First-principles data

r²SCAN run on NbVAg8 (space group Cmmm) (remark: without LO-TO splitting) finished: top optical phonon = 196 cm⁻¹
GGA-PBEsol run on PbCdSn2Se4 (space group C2/m, no. 12) (remark: without LO-TO splitting) finished: top optical phonon = 149 cm⁻¹
LDA run on B2 PdIn, +1% isotropic strain within the (111) plane (remark: without LO-TO splitting) finished: top optical phonon = 157 cm⁻¹
PET-OMat-S (machine-learned potential) run on Mg4AuSn (space group I422, no. 97) (remark: without LO-TO splitting) finished: top optical phonon = 245 cm⁻¹
LDA run on 2H-MoTe2 (space group P63/mmc) (remark: without LO-TO splitting) finished: top optical phonon = 296 cm⁻¹ [experiment: highest zone-centre phonon = 290 cm⁻¹ (micro-Raman)]
PET-MAD-S 1.6 (machine-learned potential) run on CaInSiH (space group P3m1) (remark: without LO-TO splitting) finished: top optical phonon = 1161 cm⁻¹
r²SCAN run on Be2CdZnSe2S2 (space group C2, no. 5) (remark: without LO-TO splitting) finished: top optical phonon = 526 cm⁻¹
GGA-PBEsol run on Na2CaHfTe4 (space group P2/m), at 6 GPa (remark: without LO-TO splitting) finished: top optical phonon = 245 cm⁻¹
r²SCAN run on B19 MoRh (remark: without LO-TO splitting) finished: top optical phonon = 219 cm⁻¹
SevenNet-l3i5 (machine-learned potential) run on Au4GeBi2S (space group I4/mmm, no. 139) (remark: without LO-TO splitting) finished: top optical phonon = 183 cm⁻¹
GGA-PBEsol run on HfW2TiO8 (space group Cmmm, no. 65) (remark: without LO-TO splitting) finished: top optical phonon = 778 cm⁻¹
PET-OMAD-S (machine-learned potential) run on TiAgAl5 (space group P4/mmm) (remark: doubtful: it relaxed to a cell whose proportions differ from the given one's by over 8%; without LO-TO splitting) finished: top optical phonon = 328 cm⁻¹
PET-OMat-S (machine-learned potential) run on LaYGa2Ge2 (space group P-3m1, no. 164) (remark: doubtful: this method may have relaxed the cell to another structure than the given one; without LO-TO splitting) finished: top optical phonon = 229 cm⁻¹
PET-OMAD-S (machine-learned potential) run on CsNbOBrCl3 (space group P1, no. 1), in the unit cell of CsVOBrCl3 (remark: without LO-TO splitting) finished: top optical phonon = 929 cm⁻¹
PET-OMat-S (machine-learned potential) run on BaSr3Cd4In4 (space group Pm, no. 6) (remark: without LO-TO splitting) finished: top optical phonon = 130 cm⁻¹
r2SCAN+D3(BJ) run on HfZrS4 (space group P2/m) (remark: without LO-TO splitting) finished: top optical phonon = 345 cm⁻¹
GGA-PBEsol run on Ba2MgCd3Ge4 (space group C222, no. 21) (remark: without LO-TO splitting) finished: top optical phonon = 238 cm⁻¹
GGA-PBEsol run on PtCu2Al (space group P2/m) (remark: without LO-TO splitting) finished: top optical phonon = 329 cm⁻¹
r2SCAN+D3(BJ) run on HfSnSe4 (space group P2/m, no. 10), in the unit cell of HfTiSe4 (remark: without LO-TO splitting) finished: top optical phonon = 257 cm⁻¹
GGA-PBEsol run on Si3C (space group Imm2, no. 44) (remark: without LO-TO splitting) finished: top optical phonon = 657 cm⁻¹
PET-OMat-S+D3(BJ) (machine-learned potential) run on Sn3PtS6Se2 (space group P3m1, no. 156), [11-20] axis strained uniaxially by +1.2% (remark: without LO-TO splitting) finished: top optical phonon = 345 cm⁻¹
r2SCAN+D3(BJ) run on 1T-HfS2 (space group P-3m1), at 2 GPa (remark: without LO-TO splitting) finished: top optical phonon = 351 cm⁻¹ [experiment: HfS2 (1T, P-3m1) at ambient pressure: highest zone-centre phonon = 337.4 cm⁻¹ (single crystal, 300 K, Raman scattering)]
r2SCAN+D3(BJ) run on BeZn3S4 (space group P-43m, no. 215) (remark: without LO-TO splitting) finished: top optical phonon = 504 cm⁻¹
GGA-PBEsol run on YInSc2Te2 (space group P4mm) (remark: without LO-TO splitting) finished: top optical phonon = 264 cm⁻¹